| Compound | Symmetry | Case | Functional | Remark | Result | experiment |
|---|---|---|---|---|---|---|
| O6 Pb1 Re2 | P-31m | - | SevenNet-l3i5 (machine-learned potential) | - | bulk elastic modulus 69 GPa | - |
| Ag2ZnGeSe4 | I-4 | - | MS0 | - | heat of formation -0.31 eV/atom | - |
| K1 La1 O6 Ti2 | C2/m | - | r²SCAN | without LO-TO splitting | maximum zone-center phonon frequency (no LO-TO splitting) 834 cm⁻¹ | - |
| AlB2 | P6/mmm | +2.4% uniaxial strain along [11-20], other dimensions held | r²SCAN | - | lowest zone-center optical phonon frequency (negative if imaginary) 270.4 cm⁻¹ | - |
| Be2 Hg1 Se4 Zn1 | Cm | - | r²SCAN+SOC | - | calculated minimum direct band gap 1.475 eV | - |
| Ti3AlC | Pm-3m | - | GAM | - | lowest zone-center optical phonon frequency (negative if imaginary) 153.4 cm⁻¹ | - |
| Ga1 Ru2 Sc1 | Fm-3m | at the lattice parameters of ScCu<sub>2</sub>Ga | AM05 | - | electronic DOS in a window of about ±0.2 eV centered on the Fermi energy 1.142 states/eV per atom; ⟨v<sub>F</sub>⟩ 3.356 10⁵ m/s | - |
| orthorhombic NiGe | - | ε<sub>biax</sub> = -3% in the (001) plane, all other strains zero | LAK | - | electronic DOS in a window of about ±0.2 eV centered on the Fermi energy 0.289 states/eV per atom | - |
| N2 Zr3 | R-3m | +2.4% uniaxial deformation along [1-100] | r²SCAN+SOC | - | electronic DOS in a window of about ±0.2 eV centered on the Fermi energy 0.425 states/eV per atom | - |
| Ca1 Pb2 Sn1 Te4 | P4/mmm | ε<sub>biax</sub> = +2.4% in the (001) plane, all other strains zero | rMGGAC | doubtful: the run may have ended in a false, metastable or unconverged electronic or spin state | calculated minimum direct band gap 1.438 eV | - |
| Al1 Pb3 | Pm-3m | - | EAM (force field) | - | VRH shear modulus G 13.65 GPa; Hill-averaged Young's modulus 37.76 GPa; largest normal-mode wavenumber at the simulation cell's Brillouin-zone center 116.8 cm⁻¹; mixing enthalpy (reference states: Pb and Al, both in space group Fm-3m) 158.2 meV per atom; Poisson's ratio (Voigt–Reuss–Hill average) 0.384; longitudinal wave speed c<sub>L</sub> in a polycrystal 2.710 km/s | - |
| C1 N2 O1 S2 | P2<sub>1</sub>2<sub>1</sub>2<sub>1</sub> | at p = 2 GPa | r²SCAN+D3(BJ) | - | lowest zone-center optical phonon frequency (negative if imaginary) 58.02 cm⁻¹ | - |
| Cd5 Mg1 S4 Te2 | P3m1 | - | PET-OMat-S (machine-learned potential) | - | lowest zone-center optical phonon frequency (negative if imaginary) 24.92 cm⁻¹ | - |
| WSi | P4/nmm | +1% uniaxial strain along [100] | r²SCAN | without LO-TO splitting | maximum zone-center phonon frequency (no LO-TO splitting) 388 cm⁻¹ | - |
| Ge1 Mg1 P2 | I-42d | - | vdW-DF-cx | - | cell volume per atom 22.7 Å3/atom | - |
| Pd6 Sb1 Ta1 | P4/mmm | - | PBEsol | without LO-TO splitting | maximum zone-center phonon frequency (no LO-TO splitting) 207 cm⁻¹ | - |
| Al6 Ga3 Hf2 Zr1 | Fmmm | - | r²SCAN | - | crystal density 6.609 g/cm³; ⟨d<sub>NN</sub>⟩ 2.749 angstrom; a-axis lattice constant 5.504 angstrom; b 9.051 angstrom; unit-cell edge length c 16.53 angstrom; average distance from Hf to its 12 nearest neighbors 2.906 angstrom | - |
| In2 Pt1 Sc3 | P4/mmm | - | HISS | - | cell volume per atom 20.9 Å3/atom | - |
| S2 Se2 Te1 Zn5 | I-4m2 | - | r²SCAN | doubtful | harmonic average of the effective mass of holes over crystal directions 0.352 m_0 | - |
| Al1 La1 Pd1 Zn2 | Imm2 | - | r²SCAN+D3(BJ) | - | cell volume per atom 19.3 Å3/atom | - |
| Ge1 Ni1 Ti1 | Pnma | - | vdW-DF2 | without LO-TO splitting | maximum zone-center phonon frequency (no LO-TO splitting) 270 cm⁻¹ | - |
| SrAgZnGa | R3m | on the lattice of SrPdZnGa | LDA | - | calculated band-gap energy 0.00 eV | - |
| Mo1 Se2 Te2 Zr1 | P-6m2 | - | rev-vdW-DF2 | - | calculated band-gap energy 0.00 eV | - |
| α-V<sub>2</sub>O<sub>5</sub> | - | (100) plane strained biaxially by -1.5% | r²SCAN | without LO-TO splitting | maximum zone-center phonon frequency (no LO-TO splitting) 1053 cm⁻¹ | unstrained V2O5 (layered V2O5 (PDF 41-1426), Pmmn): highest zone-centre phonon 996 cm⁻¹ (powder, operando Raman spectroscopy) |